compound  space group  observed  method  cell volume per atom [Å³ per atom]
PS4Sb  I-4, no. 82  PS4Sb (P-1): volume = 25.58 Å³/atom (293 K, diffraction)  optB88-vdW  25